Calculated properties

compound  space group  theory  result  measured
SnCs4S4  P-43m, cubic  PBE  shear modulus (VRH average) 4.97 GPa; Young's modulus (Voigt–Reuss–Hill average) 12.98 GPa; stiffness matrix element C11 19.55 GPa; stiffness matrix element C12 6.85 GPa; stiffness matrix element C44 4.22 GPa  -
AlCu2Ag  P-6m2, hexagonal  EAM (force field)  shear modulus (VRH average) 27.89 GPa; Young's modulus (Voigt–Reuss–Hill average) 76.84 GPa; stiffness matrix element C11 157.2 GPa; stiffness matrix element C12 101.8 GPa; stiffness matrix element C13 73.63 GPa; stiffness matrix element C33 137.9 GPa  -
W  Im-3m  GFN1-xTB (tight binding)  shear modulus (VRH average) 143.4 GPa; Young's modulus (Voigt–Reuss–Hill average) 368.5 GPa; stiffness matrix element C11 431.6 GPa; stiffness matrix element C12 212.1 GPa; stiffness matrix element C44 171.6 GPa; Poisson's ratio νH in the Hill approximation 0.285  shear modulus = 150 GPa, Young's modulus = 406 GPa (wire), C11 = 523 GPa (cubic, single crystal, 298 K, adiabatic), C12 = 207 GPa (single crystal), C44 = 151 GPa (bcc, single crystal, 298 K), Poisson's ratio = 0.28 (polycrystal, 295 K)
NaCl-type SnTe  -  PBE  shear modulus (VRH average) 27.93 GPa; Young's modulus (Voigt–Reuss–Hill average) 68.27 GPa; stiffness matrix element C11 116.9 GPa; stiffness matrix element C12 2.96 GPa; stiffness matrix element C44 16.57 GPa; Poisson's ratio νH in the Hill approximation 0.222  shear modulus = 19.7 GPa (ultrasonic pulse echo), Young's modulus = 51.2 GPa (ultrasonic pulse echo), C11 = 112.5 GPa (298 K), C12 = 7.5 GPa (298 K), C44 = 11.72 GPa (298 K), Poisson's ratio = 0.267 (isotropic average of measured elastic constants)
Mo3WSi8  Immm  MACE-MPA-0 (machine-learned potential)  shear modulus (VRH average) 181.6 GPa; Young's modulus (Voigt–Reuss–Hill average) 442.6 GPa  -
PtCo2HfSi4  Pm, monoclinic  SevenNet-0 (machine-learned potential)  shear modulus (VRH average) 42.95 GPa; Young's modulus (Voigt–Reuss–Hill average) 118.2 GPa; Poisson's ratio νH in the Hill approximation 0.376; vL (polycrystal) 4.909 km/s; speed of sound (shear waves, polycrystal) 2.186 km/s; elastic-constant Debye temperature TD 305.1 K  -
In4SbP3  P-43m  PBE  shear modulus (VRH average) 26.45 GPa; Young's modulus (Voigt–Reuss–Hill average) 67.76 GPa; stiffness matrix element C11 75.36 GPa; stiffness matrix element C12 39.70 GPa; stiffness matrix element C44 34.45 GPa; Poisson's ratio νH in the Hill approximation 0.281  -
AlInO3  R32, rhombohedral  SevenNet-0 (machine-learned potential)  shear modulus (VRH average) 74.65 GPa; Young's modulus (Voigt–Reuss–Hill average) 196.7 GPa; stiffness matrix element C11 305.9 GPa; stiffness matrix element C12 154.0 GPa; stiffness matrix element C13 111.6 GPa; stiffness matrix element C33 261.7 GPa  -